{"compound": "NiRuSr", "space_group": "Imma, no. 74", "method": "hybrid DFT (HSE06)", "cell volume per atom [Å³/atom]": 18}
{"compound": "HfO8Si2Sn", "space_group": "Cmmm, no. 65", "method": "DFT (r2SCAN)", "cell volume per atom [Å³/atom]": 10}
{"compound": "ordered ZnSe0.5Te0.5", "space_group": "P3m1, no. 156", "method": "hybrid DFT (HSE06)", "cell volume per atom [Å³/atom]": 26}
{"compound": "La4O", "space_group": "Pm-3m", "system": "-0.8% biaxial strain in the (110) plane", "method": "hybrid DFT (HSE06)", "cell volume per atom [Å³/atom]": 28}
{"compound": "OSr3Y", "space_group": "Pm-3m, no. 221", "method": "DFT (r2SCAN)", "cell volume per atom [Å³/atom]": 32}
{"compound": "GeSe2", "space_group": "P63mc, no. 186", "system": "-1.5% biaxial strain parallel to (0001)", "method": "r2SCAN+rVV10", "cell volume per atom [Å³/atom]": 22}
{"compound": "Ni2PdTi6W3", "space_group": "Immm, no. 71", "method": "r2SCAN+rVV10", "cell volume per atom [Å³/atom]": 15}
{"compound": "3R-CuO2Y", "method": "DFT (r2SCAN)", "cell volume per atom [Å³/atom]": 15}
{"compound": "H6PdPt", "space_group": "R-3, no. 148", "system": "+1.6% biaxial strain parallel to (10-10)", "method": "r2SCAN+SOC", "cell volume per atom [Å³/atom]": 9}
{"compound": "S6Ta2Zn", "space_group": "P42/mnm, no. 136", "method": "DFT (r2SCAN)", "cell volume per atom [Å³/atom]": 20}
{"compound": "Mg2NSc6", "space_group": "Fm-3m, no. 225", "method": "MS1", "cell volume per atom [Å³/atom]": 21}
{"compound": "VTiCN", "space_group": "R3m", "method": "AM05", "cell volume per atom [Å³/atom]": 9}
{"compound": "Au2CdSiTe4", "space_group": "I-42m, no. 121", "method": "OFR2", "cell volume per atom [Å³/atom]": 30}
{"compound": "In2NiPdTi2Zn2", "space_group": "P-4m2, no. 115", "method": "DFT (LDA)", "cell volume per atom [Å³/atom]": 15}
{"compound": "AsO8Sc2Ta", "space_group": "Cmmm, no. 65", "method": "AM05", "cell volume per atom [Å³/atom]": 11}
{"compound": "LiBiF6", "space_group": "P312", "method": "PET-MAD-S 1.6 (machine-learned potential)", "cell volume per atom [Å³/atom]": 13, "experiment": "LiBiF6 (R-3): volume 13.55 Å³/atom (diffraction)"}
{"compound": "hexagonal close-packed Rh", "method": "MEAM (force field)", "cell volume per atom [Å³/atom]": 14, "experiment": "Rh (Fm-3m): volume 13.75 Å³/atom (diffraction)"}
{"compound": "GaSb", "method": "DFT (r2SCAN)", "cell volume per atom [Å³/atom]": 29}
{"compound": "ordered In0.5Ga0.5As0.25P0.5Sb0.25", "space_group": "P2, no. 3", "method": "sX-LDA", "cell volume per atom [Å³/atom]": 25}
{"compound": "MoFe2InN", "space_group": "P4/mmm", "method": "DFT-PBEsol", "cell volume per atom [Å³/atom]": 12}
{"compound": "BaP2S8Ti", "space_group": "P-3, no. 147", "method": "vdW-DF-C09", "cell volume per atom [Å³/atom]": 21}
{"compound": "ordered Sc0.5Al0.5N", "space_group": "P3m1, no. 156", "method": "PET-MAD-S 1.6 (machine-learned potential)", "cell volume per atom [Å³/atom]": 12}
{"compound": "MgSc2Ti", "space_group": "P4/mmm, no. 123", "method": "DFT-PBEsol", "cell volume per atom [Å³/atom]": 21}
{"compound": "P2SnZn", "space_group": "P-4m2, no. 115", "system": "-2% biaxial strain parallel to (001)", "method": "MS2", "cell volume per atom [Å³/atom]": 22}
{"compound": "AlFe2Ge", "space_group": "P4/mmm, no. 123", "method": "optB86b-vdW", "cell volume per atom [Å³/atom]": 12}
{"compound": "Cu2S2Se2SnZn", "space_group": "Pmn21, no. 31", "method": "r2SCAN0", "cell volume per atom [Å³/atom]": 21}
{"compound": "ordered RhNiAs0.5P0.5", "space_group": "P4mm, no. 99", "method": "DFT-PBEsol", "cell volume per atom [Å³/atom]": 12}
{"compound": "InSe2Y", "space_group": "R-3m, no. 166", "method": "DFT-PBEsol", "remark": "doubtful: it relaxed to a cell whose proportions differ from the given one's by over 8%", "cell volume per atom [Å³/atom]": 27}
{"compound": "ordered Sc0.25Ga0.25Al0.5N", "space_group": "P3m1, no. 156", "method": "SCAN", "cell volume per atom [Å³/atom]": 12}
{"compound": "Li2O4Pd3", "space_group": "Immm, no. 71", "method": "DFT (r2SCAN)", "cell volume per atom [Å³/atom]": 11}
{"compound": "CuKNa4O2Se", "space_group": "P4/mmm, no. 123", "system": "-1.5% strain applied along the [001] axis", "method": "N12", "cell volume per atom [Å³/atom]": 21}
{"compound": "CoGeW", "space_group": "P63mc, no. 186", "method": "hybrid DFT (HSE06)", "cell volume per atom [Å³/atom]": 13}